Simulation summary

Task: estimate the PET-MAD-S 1.6 (machine-learned potential) result for rhombohedral Al2AsSb (space group R3m).
Answer: volume 26.2 Å³ per atom

Task: estimate the PET-OMat-S (machine-learned potential) result for orthorhombic MnFePtNi9 (space group Amm2) (+3% [100] uniaxial strain).
Answer: volume 11.6 Å³ per atom

Q: What does LDA give for tetragonal BST50 (BaSrTi2O6) (space group P4/mmm) (+1.5% biaxial strain parallel to (001))?
A: The mean electron effective mass is 0.54 electron masses.

Task: estimate the PBE result for a two-dimensional structure of gallium(II) sulfide (GaS) (uniaxial ΔL/L0 = -0.8% along the in-plane direction orthogonal to a shortest lattice vector) (remark: without LO-TO splitting).
Answer: highest zone-center phonon frequency 350 cm⁻¹

Experiment gives FePt (P4/mmm) a saturation moment per atom of 1.7 μB (magnetization).
Task: estimate the SCAN result for cubic iron platinum (FePt) (space group Pm-3m) (remark: not the ground state).
Answer: net magnetic moment 1.80 μB per atom

Q: What does r²SCAN give for TiCoCuAl (space group P4mm) (remark: doubtful: it includes the strain energy of another functional's geometry)?
A: The formation energy is -0.32 eV per atom.

Task: estimate the PBE+U result for monoclinic TlNiTi3O8 (space group Cm).
Answer: volume 11.8 Å³ per atom

Task: estimate the HSE06@PBE result for trigonal InGa2B3N6 (space group P3m1) (pressure: 1.5 GPa).
Answer: calculated band gap 1.68 eV

Q: What does WC give for tetragonal Sr2ZrMnO6 (space group P4/mmm) (remark: not the ground state)?
A: The net magnetic moment is 0.30 μB per atom.

Q: What does AM05 give for hexagonal WSiC2 (space group P63mc)?
A: The calculated band gap is 0.00 eV.

Task: estimate the r²SCAN result for trigonal CdHgSe2 (space group P3m1) (+1% biaxial strain parallel to (0001)) (remark: doubtful: the gap is so narrow that the bands may be crossed or inverted).
Answer: calculated smallest direct gap 0.075 eV

Q: What does HSE06@PBE give for BaSrHf2O6 (space group P4/mmm) (+2.4% uniaxial strain along [110])?
A: The calculated smallest direct gap is 5.621 eV.

Q: What does LDA give for tetragonal TaNbC2 (space group P4/mmm)?
A: The volume is 10.9 Å³ per atom.

Q: What does PET-OMat-S (machine-learned potential) give for tetragonal Ti2AgIn (space group P4mm) (remark: without LO-TO splitting)?
A: The highest zone-center phonon frequency is 272 cm⁻¹.

Q: What does PBE give for alpha-cesium lead bromide?
A: The Poisson's ratio (Hill average) is 0.312, the longitudinal speed of sound in a polycrystal is 2.570 km/s, the transverse speed of sound in a polycrystal is 1.343 km/s and the elastic Debye temperature is 127.3 K.

Task: estimate the EAM (force field) result for monoclinic Co3Pd4Ni3 (space group Cm) (-1.6% [100] uniaxial strain).
Answer: volume 12.7 Å³ per atom

Task: estimate the HSE06@PBE result for hexagonal Al4N3P (space group P-6m2).
Answer: calculated band gap 2.12 eV

Q: What does PBEsol give for orthorhombic PdNiSi2 (space group Pmn21)?
A: The lattice constant a is 3.398 Å, the lattice constant b is 5.362 Å, the lattice constant c is 5.821 Å, the density is 6.930 g/cm³ and the mean distance to the nearest neighbour is 2.334 Å.

Task: estimate the PBE result for ScPb2BiS6 (space group Fm-3m) (remark: doubtful: it includes the strain energy of another functional's geometry).
Answer: formation energy -0.29 eV per atom

Q: What does PBEsol give for tetragonal NbZrGe2O8 (space group P-4m2) (pressure: 3 GPa)?
A: The lattice constant a is 3.445 Å, the lattice constant c is 10.44 Å, the density is 6.130 g/cm³, the mean distance to the nearest neighbour is 1.942 Å, the shortest distance from O to its first shell of neighbours is 1.898 Å and the longest distance from O to its first shell of neighbours is 1.994 Å.

Task: estimate the WC result for IrCu3 (space group Pmm2).
Answer: calculated band gap 0.00 eV

Task: estimate the PBEsol result for trigonal Ba2SrTi3O9 (space group P-3m1).
Answer: mean electron effective mass 0.56 electron masses

Task: estimate the TPSS result for cubic perovskite CsCaF3 (space group Pm-3m).
Answer: calculated smallest direct gap 7.409 eV

In the lab, unstrained TlGaTe2 (I4/mcm) shows a volume of 30.48 Å³/atom (diffraction).
Task: estimate the PBEsol result for tetragonal thallium gallium telluride (TlGaTe2) (space group I4/mcm) (-1.5% [001] uniaxial strain).
Answer: volume 29.3 Å³ per atom